Calculated properties

When Ba3Mn2S6 in I4/mmm is calculated with PET-OMat-S (machine-learned potential), the volume per atom is 25.7 Å3/atom.
When In3Al3NP5 in P3m1 is calculated with PBEsol (remark: without LO-TO splitting), the highest optical phonon frequency at Γ is 511 1/cm.
We ran SevenNet-l3i5+D3(BJ) (machine-learned potential) on AlBiIS4Sb in Cm and found that its lowest optical-branch frequency at the BZ center (negative for an imaginary mode) is 40.48 1/cm.
When WC-type MoP is calculated with HSE03, the volume per atom is 14.1 Å3/atom. Experimentally, MoP (P-6m2) has a volume of 14.35 Å³/atom (diffraction).